DFT results

hcp Zn (P63/mmc), +0.75% biaxial strain in the (11-20) plane
functional: vdW-DF
remark: without LO-TO splitting
top optical phonon: 221 cm-1
measured: unstrained Zn (hcp, P63/mmc): highest zone-centre phonon = 4.57 THz, or 152 cm⁻¹ (80 K, Γ3+ mode)

ordered InP0.5Sb0.5 (P-4m2), on the lattice of In2PAs
functional: LDA
remark: without LO-TO splitting
top optical phonon: 336 cm-1

orthorhombic InS (Pnnm), at 2 GPa
functional: GGA-PBEsol
remark: without LO-TO splitting
top optical phonon: 315 cm-1
measured: InS (Pnnm) at ambient pressure: highest zone-centre phonon = 317.6 cm⁻¹ (single crystal, 300 K, Raman scattering)

C2TaZr (P4/mmm), +6.75% shear strain between [001] and [110]
functional: GGA-PBEsol
remark: without LO-TO splitting
top optical phonon: 640 cm-1